Simulation summary

Calculations on Ir3Ga2B (space group Pmm2) with PBEsol yield a volume of 13 Å³ per atom.

Calculations on Al2BP3 (space group P3m1, No. 156) (under biaxial strain of -1% in the (0001) plane) with r2SCAN yield a volume of 17 Å³ per atom.

With r2SCAN, we obtain for CN2Nb6 (space group P-31m, No. 162) a volume of 14 Å³ per atom.

With r2SCAN, we obtain for silica (SiO2) (space group R32, No. 155) (under 5 GPa) a volume of 15 Å³ per atom. In the lab, SiO2 (P3221) at ambient pressure shows a volume of 12.55 Å³/atom (diffraction).

With r²SCAN+rVV10, we obtain for cubic cesium germanium bromide (space group Pm-3m, No. 221) a volume of 33 Å³ per atom.

Calculations on Hg4S5Zn (space group I-4m2, No. 119) (-0.5% uniaxial deformation along [100]) with PET-OMAD-S (machine-learned potential) yield a volume of 24 Å³ per atom.

Calculations on LiNbO6Sc2 (space group R3, No. 146) (under biaxial strain of +4.5% in the (0001) plane) with HSE06 yield a volume of 12 Å³ per atom.

With WC, we obtain for BInLi2S4 (space group I-4, No. 82) a volume of 19 Å³ per atom.

Calculations on NiPd5V2 (space group I4/mmm, No. 139) with PBEsol yield a volume of 14 Å³ per atom.

Calculations on CdTe3Zn2 (space group Cc, No. 9) with r2SCAN yield a volume of 31 Å³ per atom.

With r²SCAN-L, we obtain for HfPdRhSn (space group F-43m, No. 216) a volume of 17 Å³ per atom.

Calculations on BeCd2Te3 (space group P3m1, No. 156) with PET-OMat-S (machine-learned potential) yield a volume of 32 Å³ per atom.